Ga2AlAs2Sb (P3m1) | GAM (remark: without LO-TO splitting) | ω_max(Γ): 328 cm⁻¹
CaAsO3 (R-3) | PBEsol+D3(BJ) (remark: doubtful) | direction-averaged hole mass m_h (harmonic mean): 1.060 m₀
Ti2W3Ni (C2), at p = 6 GPa | AM05 | electronic DOS in a window of about ±0.2 eV centered on the Fermi energy: 0.933 states/eV per atom
NiPt (Pmma) | r2SCAN meta-GGA | net magnetic moment μ: 0.67 μB/atom; vs observed: NiPt (disordered, Fm-3m): saturation moment per atom = 0.25 μB (disordered, vibrating sample magnetometer)
BAlN2 (Pca2_1), biaxially strained by +1.5% in the (001) plane | r2SCAN meta-GGA | longest B–X distance (X = first-shell neighbor): 1.622 angstrom | strain perpendicular to the (001) plane: -1.255 %
Cr4Zn2CO (P-3m1) | r2SCAN meta-GGA (remark: not the ground state; doubtful) | electronic DOS in a window of about ±0.2 eV centered on the Fermi energy: 0.868 states/eV per atom | Hill shear modulus: 121.6 GPa | Young's modulus (Voigt–Reuss–Hill average): 302.1 GPa | C11: 346.4 GPa | C12: 87.59 GPa | C13: 131.0 GPa
SrCu4P3 (P4/mmm) | DFT (PBEsol) | theoretical band-gap energy: 0.00 eV
BaSrScFeO6 (F-43m), on the lattice of BaSrScTiO6 | PBEsol+DMFT | largest persistent d-electron local moment in the paramagnet: 2.975 Bohr magnetons | largest instantaneous d-shell magnetic moment: 3.227 Bohr magnetons
AuCuBi2O2S2 (P-4m2) | r²SCAN+D3(BJ) | direction-averaged hole mass m_h (harmonic mean): 0.491 m₀ | median optical transition energy E_med: 4.321 eV
Ca2Al3GaB4O14 (R3) | DFT (PBEsol) | formation enthalpy: -2.77 eV atom⁻¹
Ga3Al3N5P (Pmm2) | DFT (PBEsol) | atomic volume: 12.2 Å^3/atom
Pt3Pd2Cu (P-3m1), at p = 3 GPa | DFT-LDA | electronic DOS in a window of about ±0.2 eV centered on the Fermi energy: 1.535 states/eV per atom
Nb7Mo (P4/mmm), +1.5% biaxial strain in (110), no Poisson relaxation | HSE06 hybrid DFT (remark: doubtful) | strain energy per atom: 9.589 meV/atom
RbIF (I4/mmm) | DFT (PBEsol) | C33: 68.56 GPa | C44: 1.66 GPa
VOF2 (Imm2), spins 90° spiral | rev-vdW-DF2 | avg. NN distance r_NN: 1.801 angstrom
AlB6As7 (R3) | DFT (PBEsol) | Debye temperature from elastic constants: 605.6 K
Rh2CoPb (I4/mmm) | DFT (PBEsol) | polycrystalline longitudinal sound velocity: 4.559 km s⁻¹ | v_t (polycrystal): 2.134 km s⁻¹ | Debye temperature from elastic constants: 290.6 K
Lu2NiIrAl4 (Amm2), +3% biaxial strain in the (010) plane | r2SCAN meta-GGA | electronic DOS in a window of about ±0.2 eV centered on the Fermi energy: 0.458 states/eV per atom | strain energy per atom: 14.41 meV/atom | average in-plane normal stress (+ tensile, − compressive): 4.235 GPa
Ba6SnO8 (Fm-3m), biaxially strained by +1.5% in the (001) plane | EV93 | theoretical direct gap E_g,dir: 1.846 eV
Sn6H18F2N2Pd (C2/m) | r²SCAN+rVV10+SOC | formation enthalpy: -0.04 eV atom⁻¹
Nb5Te2 (I4/mmm) | optB88-vdW (remark: doubtful: it includes the strain energy of another functional's geometry) | formation enthalpy: -0.20 eV atom⁻¹
alpha-Mg2V2O7 (P21/c) | PET-OMAD-S (machine-learned potential) (remark: without LO-TO splitting) | ω_max(Γ): 981 cm⁻¹
Al2B2P3Sb (R3m) | v2-sregTM | direction-averaged hole mass m_h (harmonic mean): 0.305 m₀
Ba3TiO5 (P-43m) | HSE06 hybrid DFT | Poisson's ratio (Voigt–Reuss–Hill average): 0.369 | polycrystalline longitudinal sound velocity: 4.486 km s⁻¹ | v_t (polycrystal): 2.045 km s⁻¹ | Debye temperature from elastic constants: 254.9 K
MgGa2GeN4 (Pmm2) | HSE06 hybrid DFT | crystallographic density D_x: 5.237 g/cm3 | avg. NN distance r_NN: 1.880 angstrom
Rh (Fm-3m), -1% biaxial strain in the (110) plane | MEAM (force field) | atomic volume: 13.5 Å^3/atom; vs observed: unstrained Rh (Fm-3m): volume = 13.75 Å³/atom (diffraction)
KFeSe2 (C2/c) | DFT (PBEsol) (remark: doubtful: the gap is so narrow that the bands may be inverted) | electron effective mass: 2.09 m₀
C3H12AlN (R3m), at 1 GPa | r²SCAN+D3(BJ)-ATM | atomic volume: 8.6 Å^3/atom
Tl2PbBr4 (C2/m) | PET-MAD-S 1.6 (machine-learned potential) | K_0: 12 GPa
Eu (P63/mmc) | HSE12s | theoretical band-gap energy: 0.00 eV; vs observed: Eu (phase not stated): band gap = 0 eV (metallic, no gap)
Pb2Zn2S3Te (Amm2), at 2 GPa | HSE06 hybrid DFT | atomic volume: 26.9 Å^3/atom
La2GeCl2 (R-3m), biaxially strained by +1.6% in the (0001) plane | r²SCAN+D3(BJ) | atomic volume: 31.0 Å^3/atom